Calculated properties

formula, space group, case, functional, volume [Å³/atom], observed
Ag2CdSiSe4, I-42m, -, HSE06+D3, 25, -
Sr8Ca15MgSb16, Cm, -, HSEsol, 35, -
NaAgTe, "F-43m, cubic", non-spin-polarized, r2SCAN+rVV10, 27, -
Sc2PdAg, P4/mmm, -, r²SCAN, 19, -
Ca3IrZn2, "Pnma, orthorhombic", -, r²SCAN, 25, -
Ba(BrO3)2, C2/c, -, HSE06, 19, volume 17.99 Å³/atom (diffraction)
MoNi4, I4/m, -, r²SCAN, 11, volume 11.66 Å³/atom (diffraction)
Sc4As2O, "I4/mmm, tetragonal", -, r²SCAN, 18, -